Ta3Zr5Si8 (Pmm2)
functional: DFT (PBE)
crystal density: 7.253 g/cm3
mean nearest-neighbour (NN) spacing: 2.672 Å
lattice parameter a: 3.750 Å
cell parameter along the b axis: 7.556 Å
c-axis length: 9.886 Å
avg. NN distance at the Zr site (12 neighbors): 2.977 Å

CuGaOTe (R3m), at 2 GPa
functional: DFT-LDA
crystal density: 7.669 g/cm3
mean nearest-neighbour (NN) spacing: 2.287 Å
avg. NN distance at the Cu site (12 neighbors): 2.819 Å

CuCoO$_4$ (#38)
functional: rev-vdW-DF2
crystal density: 5.660 g/cm3
mean nearest-neighbour (NN) spacing: 1.889 Å
lattice parameter a: 3.847 Å
cell parameter along the b axis: 2.831 Å
c-axis length: 10.05 Å
avg. NN distance at the Co site (6 neighbors): 1.903 Å

tetragonal BTO (#99)
functional: DFT (r2SCAN)
crystal density: 5.981 g/cm3
mean nearest-neighbour (NN) spacing: 2.095 Å
lattice parameter a: 3.981 Å
measured: density = 6.017 g/cm³ (theoretical (fully dense) density), a = 3.992, c = 4.036 Å (tetragonal perovskite, 298 K)

Nb$_3$ZrC$_2$N$_2$ (#164), P-3m1 order with 12% unlike pairs
functional: DFT (r2SCAN)
crystal density: 7.761 g/cm3
mean nearest-neighbour (NN) spacing: 2.231 Å
lattice parameter a: 3.084 Å
c-axis length: 21.92 Å

LiTaS$_2$ (#194)
functional: DFT (r2SCAN)
crystal density: 5.592 g/cm3
mean nearest-neighbour (NN) spacing: 2.310 Å
lattice parameter a: 3.373 Å
c-axis length: 15.19 Å
avg. NN distance at the Li site (2 neighbors): 2.251 Å

cubic BaZrO3 (Pm-3m), -2.4% uniaxial strain along [110]
functional: DFT (PBEsol)
crystal density: 6.311 g/cm3
mean nearest-neighbour (NN) spacing: 2.247 Å
shortest Zr–neighbor distance in the first coordination shell: 2.080 Å
distance from Zr to its farthest first-shell neighbor: 2.104 Å
average strain perpendicular to the loading direction: 0.652 %
measured: unstrained BaZrO3 (Pm-3m): density = 6.26 g/cm³ (pycnometry)

fluorite-type niobium dihydride (#225)
functional: DFT (PBE)
crystal density: 6.646 g/cm3
mean nearest-neighbour (NN) spacing: 1.975 Å
lattice parameter a: 4.561 Å
avg. NN distance at the Nb site (8 neighbors): 1.975 Å
measured: a = 4.563 Å (fluorite type)

PtHfS$_2$Se$_2$ (#10)
functional: PBE+D3(BJ)
crystal density: 7.686 g/cm3
mean nearest-neighbour (NN) spacing: 2.492 Å
lattice parameter a: 5.883 Å
cell parameter along the b axis: 3.667 Å
c-axis length: 5.992 Å
cell angle beta (conventional cell): 95.45 degrees

zirconium titanate (#119)
functional: DFT (PBEsol)
crystal density: 4.400 g/cm3
mean nearest-neighbour (NN) spacing: 1.980 Å
lattice parameter a: 3.887 Å
c-axis length: 10.15 Å
avg. NN distance at the Zr site (6 neighbors): 2.074 Å
measured: ZrTiO4 (orthorhombic, Pbcn): density = 5.15 g/cm³ (theoretical density from unit cell)

pyrochlore bismuth pyrotitanate
functional: DFT (r2SCAN)
crystal density: 7.529 g/cm3
mean nearest-neighbour (NN) spacing: 2.050 Å
lattice parameter a: 10.34 Å
avg. NN distance at the Bi site (8 neighbors): 2.495 Å
measured: a = 10.38 Å (295 K, time-of-flight neutron powder diffraction)

WGe2O6 (C222)
functional: DFT (PBE)
crystal density: 3.805 g/cm3
mean nearest-neighbour (NN) spacing: 1.797 Å
lattice parameter a: 5.698 Å
cell parameter along the b axis: 11.83 Å
c-axis length: 5.504 Å
avg. NN distance at the W site (4 neighbors): 1.804 Å